DFT results

Measurements on Cs (Im-3m) find a volume of 111.66 Å³/atom (78 K, diffraction). When Cs (Im-3m) is calculated with PET-OMAD-S (machine-learned potential), the average volume per atom is 104.5 Å3/atom. When CdPb₄Se₃Te₂ (Cm) is calculated with PBE, the average volume per atom is 30.7 Å3/atom. When LaSbTe (P4/nmm) (ε_biax = +0.8% in the (110) plane) is calculated with PBE, the average volume per atom is 31.9 Å3/atom. When ordered Zn₀.₅Cd₀.₅O (P4/mmm) is calculated with PET-OMat-S (machine-learned potential), the average volume per atom is 12.2 Å3/atom. When NbSi₅C₆ (P3m1) is calculated with WC, the average volume per atom is 11.1 Å3/atom. When S (Fddd) is measured, the volume is 26.15 Å³/atom (293 K, diffraction). We ran PBE+D3(BJ) on sulphur (P3₂21) and found that its average volume per atom is 23.8 Å3/atom. When Zr3HfO8 (Amm2) is calculated with LDA, the average volume per atom is 10.8 Å3/atom. When NbBa₂ScO₆ (P4/mmm) is calculated with PBE, the average volume per atom is 14.3 Å3/atom.